compound  symmetry  case  observed  theory  remark  top zone-centre optical mode [cm⁻¹]
orthorhombic MgZn₂S₃  Cmc2₁  -  -  r2SCAN  without LO-TO splitting  384
tetragonal AuZn₂AlTe₄  I4̄2m  -  -  rev-vdW-DF2  without LO-TO splitting  295
tetragonal MoSiSb  I4mm  -  -  PET-OMAD-S (machine-learned potential)  without LO-TO splitting  300
rhombohedral BaSbO₃  R3̄  -  BaSbO3 (breathing-distorted cubic perovskite, Fm-3m): highest zone-centre phonon = 672 cm⁻¹ (powder, Raman scattering)  vdW-DF2  without LO-TO splitting  515
Cd3Al2Te6  R3  on the lattice of Zn3Al2Te6  -  r2SCAN  without LO-TO splitting  329
RbMg4P2As  P4/mmm  +3.6% uniaxial strain along [100]  -  LDA  without LO-TO splitting  361
stannite-type CZTSe  -  (110) biaxial strain, ε = +2%  unstrained Cu2ZnSnSe4 (I-4): highest zone-centre phonon = 236 cm⁻¹ (powder, Raman)  PET-OMAD-S (machine-learned potential)  without LO-TO splitting  216
tetragonal Zr₂TiAg  P4/mmm  at the lattice parameters of Zr₂TiCu  -  HSE06  without LO-TO splitting  284
Na2HfSeO6  R-3  on the lattice of Na2HfTeO6  -  MACE-MPA-0 (machine-learned potential)  without LO-TO splitting  670
NiAu2In4  R-3m  on the lattice of PdAu2In4  -  PBEsol  without LO-TO splitting  208
Th2N2Se  P-3m1  +2% uniaxial strain along [1-100], other dimensions held  -  r2SCAN  without LO-TO splitting  494
B2 TiCo  Pm-3m  +2.25% shear strain between [001] and [110]  -  r2SCAN  without LO-TO splitting  250